Simulation summary

- CaRuB in P4/nmm: PET-MAD-S 1.6 (machine-learned potential) volume per atom 20.4 Å3/atom
- CdSe (cadmium(II) selenide) in P42/mnm: PBEsol volume per atom 29.6 Å3/atom [lab value: CdSe (P63mc): volume = 28.05 Å³/atom (diffraction)]